Calculated properties

2H-SnS2 in P-3m1, +2.4% biaxial strain in the (0001) plane, other dimensions held by PBE+D3(BJ) (remark: doubtful) -> relative permittivity ε<sub>r</sub> (electronic contribution, averaged over directions) 8.049; vs measured: unstrained SnS2 (P-3m1): electronic permittivity 5.7 (along c)
AlGaP<sub>2</sub> in P3m1, trigonal, under 2 GPa by PBEsol+D3(BJ) -> relative permittivity ε<sub>r</sub> (electronic contribution, averaged over directions) 9.391
BeF2 in P6222 by GGA-PBEsol -> relative permittivity ε<sub>r</sub> (electronic contribution, averaged over directions) 1.752, orientationally averaged refractive index in the long-wavelength limit 1.323, double refraction (n<sub>e</sub> − n<sub>o</sub>) 0.003; vs measured: BeF2 (amorphous): refractive index 1.275 (at 589 nm)
orthorhombic AgAlO<sub>2</sub> by GGA-PBEsol (remark: doubtful) -> relative permittivity ε<sub>r</sub> (electronic contribution, averaged over directions) 4.467, orientationally averaged refractive index in the long-wavelength limit 2.114